Calculated properties

formula & symmetry & system & method & remark & result & lab value \\
\hline
eta-MgZn2 & P63/mmc & Cd substituting for Mg, 1 in 12 & DFT-PBEsol & - & lattice constant a 5.139 Å; lattice constant c 8.333 Å; mean distance from the doped site to its 16 nearest neighbours 3.048 Å; change in volume per atom 0.042 % & - \\
rock-salt strontium sulfide & Fm$\bar{3}$m & N-on-S substitution, 1 out of 16 & DFT-PBE & - & lattice constant a 6.020 Å; mean distance from the doped site to its 6 nearest neighbours 2.882 Å; change in volume per atom -1.798 % & - \\
Ti$_{2}$NbCN$_{2}$ & Imm2 & P-on-N substitution (site 2 of 2), x_P = 10% & DFT (r2SCAN) & - & lattice constant a 3.099 Å; lattice constant b 4.377 Å; lattice constant c 9.346 Å; mean distance from the doped site to its 6 nearest neighbours 2.355 Å; change in volume per atom 3.918 % & - \\
proustite silver thioarsenite & - & P-on-As substitution, 1 out of 4 & DFT-PBEsol & - & lattice constant a 10.59 Å; lattice constant c 8.800 Å; mean distance from the doped site to its 3 nearest neighbours 2.157 Å; change in volume per atom -0.485 % & - \\
LuAP & R3m & Sn-on-Lu substitution, 1 out of 7 & DFT-PBE & - & lattice constant a 3.383 Å; lattice constant c 17.70 Å; mean distance from the doped site to its 6 nearest neighbours 2.258 Å; change in volume per atom 0.137 % & - \\
LuBiAl2O6 & R3 & Ge substituting for Bi, 1 in 4 & DFT (r2SCAN) & - & lattice constant a 5.267 Å; lattice constant c 13.02 Å; mean distance from the doped site to its 6 nearest neighbours 2.161 Å; change in volume per atom -0.770 % & - \\
Sc$_{2}$GaN$_{3}$ & P$\bar{3}$m1 & Al-on-Ga substitution, 1 out of 4 & DFT-PBEsol & - & lattice constant a 3.116 Å; lattice constant c 7.498 Å; mean distance from the doped site to its 6 nearest neighbours 2.114 Å; change in volume per atom -0.827 % & - \\
bismuth indate & Pnma & - & DFT-PBE & - & lattice constant a 6.090 Å; lattice constant b 8.202 Å; lattice constant c 5.666 Å; density 8.726 g/cm³; mean distance to the nearest neighbour 2.207 Å; shortest distance between two atoms 2.205 Å & a = 5.955, b = 8.386, c = 5.602 Å (diffraction, on the paper's own axes) \\
Bi$_{3}$SbTe$_{6}$ & - & Mg-on-Bi substitution (site 2 of 3) in a sheet, 1 out of 6 & DFT (r2SCAN) & - & lattice constant a 4.331 Å; lattice constant b 7.537 Å; height between the outermost atoms 7.589 Å; mean distance from the doped site to its 6 nearest neighbours 3.030 Å; change in area per atom -1.526 % & - \\
IrWO$_{5}$ & Amm2 & Ta-on-W substitution, 1 out of 4 & DFT-PBE & - & lattice constant a 3.790 Å; lattice constant b 3.949 Å; lattice constant c 12.53 Å; mean distance from the doped site to its 6 nearest neighbours 1.992 Å; change in volume per atom 0.679 % & - \\
PtSeTe & P3m1 & - & DFT-PBE & - & lattice constant a 3.951 Å; lattice constant c 5.229 Å & - \\
ZrSnS$_{2}$Se$_{2}$ & P2/m & - & PBE+D3(BJ) & - & lattice constant a 5.863 Å; lattice constant b 3.709 Å; lattice constant c 6.598 Å; density 5.010 g/cm³; mean distance to the nearest neighbour 2.621 Å; β of the conventional cell 93.67 ° & - \\
VWN$_{2}$ & P$\bar{6}$m2 & O-on-N substitution, x_O = 5.56% & DFT-PBE & - & lattice constant a 2.831 Å; lattice constant c 5.530 Å; mean distance from the doped site to its 6 nearest neighbours 2.177 Å; change in volume per atom 0.327 % & - \\
AlP & Imm2 & under -1% of biaxial strain in the (110) plane & DFT-PBEsol & - & lattice constant a 3.830 Å; lattice constant b 3.895 Å; lattice constant c 5.416 Å & - \\
Ga$_{4}$Se$_{3}$S & P3m1 & ε$_{biaxial}$ = -2.4%, strain plane (0001) & PBE+D3(BJ) & - & lattice constant a 3.639 Å; lattice constant c 15.95 Å & - \\
MgCdZn$_{6}$O$_{8}$ & Cm & N-on-O substitution (site 2 of 6), 1 out of 16 & DFT-PBEsol & - & lattice constant a 10.53 Å; lattice constant b 6.539 Å; lattice constant c 7.719 Å; mean distance from the doped site to its 4 nearest neighbours 1.981 Å; change in volume per atom 0.019 % & - \\
VNbCN & R3m & Cl-on-C substitution, 1 out of 7 & DFT-PBE & - & lattice constant a 3.104 Å; lattice constant c 15.06 Å; mean distance from the doped site to its 6 nearest neighbours 2.510 Å; change in volume per atom 3.968 % & - \\
GeSi$_{4}$C$_{4}$Sn & P3m1 & - & DFT-PBE & - & lattice constant a 3.305 Å; lattice constant c 14.20 Å & - \\
KLaTi2O6 & Amm2 & Bi substituting for La, 1 in 4 & DFT-PBEsol & doubtful: the cells may differ in a second way, such as a distortion that only some of them made, so their differences needn't come from the stated change & lattice constant a 7.778 Å; lattice constant b 5.516 Å; lattice constant c 5.547 Å; mean distance from the doped site to its 12 nearest neighbours 2.732 Å; change in volume per atom 1.079 % & - \\
GaAl$_{4}$P$_{5}$ & Cm & C-on-P substitution (site 3 of 5), 1 out of 15 & DFT-PBEsol & - & lattice constant a 6.620 Å; lattice constant b 3.825 Å; lattice constant c 15.72 Å; mean distance from the doped site to its 4 nearest neighbours 2.002 Å; change in volume per atom -3.418 % & - \\
InGaSSe & - & 2D slab & DFT-PBE & - & lattice constant a 3.865 Å; height between the outermost atoms 5.018 Å & - \\
MgCd$_{2}$ZnS$_{4}$ & Pm & - & DFT (r2SCAN) & - & lattice constant a 6.599 Å; lattice constant b 4.025 Å; lattice constant c 6.992 Å & - \\
HfZrN$_{2}$ & P$\bar{6}$m2 & - & DFT-PBEsol & - & lattice constant a 3.142 Å; lattice constant c 5.412 Å; density 10.69 g/cm³; mean distance to the nearest neighbour 2.256 Å; shortest distance between two atoms 2.250 Å & - \\
Ti$_{3}$TaSi$_{8}$ & Amm2 & Sb-on-Si substitution (next to 4 Si, 1 Ta and 3 Ti), x_Sb = 6.25% & DFT-PBE & - & lattice constant a 7.262 Å; lattice constant b 3.594 Å; lattice constant c 13.79 Å; mean distance from the doped site to its 8 nearest neighbours 2.726 Å; change in volume per atom 3.451 % & - \\
GaInSb$_{2}$ & P3m1 & - & DFT (LDA) & - & lattice constant a 4.409 Å; lattice constant c 7.294 Å & - \\
RhCo & Amm2 & under -1.2% of biaxial strain in the (10-10) plane & DFT-PBEsol & - & lattice constant a 4.088 Å; lattice constant b 2.588 Å; lattice constant c 4.574 Å & - \\
tetragonal lanthanum dicarbide & I4/mmm & Ce-on-La substitution, 1 out of 8 & DFT-PBE & - & lattice constant a 3.929 Å; lattice constant c 6.546 Å; mean distance from the doped site to its 10 nearest neighbours 2.766 Å; change in volume per atom -1.412 % & - \\
Ga2AlAs3 & Imm2 & In substituting for Ga, 1 in 10 & DFT-PBEsol & - & lattice constant a 4.041 Å; lattice constant b 12.12 Å; lattice constant c 5.710 Å; mean distance from the doped site to its 4 nearest neighbours 2.600 Å; change in volume per atom 1.312 % & - \\
zinc-blende aluminum nitride & - & Zn-on-Al substitution, x_Zn = 3.7% & DFT-PBE & - & lattice constant a 4.410 Å; mean distance from the doped site to its 4 nearest neighbours 2.024 Å; change in volume per atom 0.607 % & - \\
Fe$_{2}$CoNiB$_{2}$ & Fmm2 & - & DFT (LDA) & - & lattice constant a 4.094 Å; lattice constant b 6.839 Å; lattice constant c 7.053 Å; density 8.441 g/cm³; mean distance to the nearest neighbour 2.082 Å; shortest distance between two atoms 2.047 Å & - \\
IrCo$_{4}$ & C2/m & - & DFT-PBE & - & lattice constant a 8.478 Å; lattice constant b 2.590 Å; lattice constant c 6.243 Å; density 12.03 g/cm³; mean distance to the nearest neighbour 2.490 Å; β of the conventional cell 120.5 ° & - \\
CoNi3B2 & Fmm2 & - & DFT-PBEsol & - & lattice constant a 4.185 Å; lattice constant b 6.952 Å; lattice constant c 6.965 Å & - \\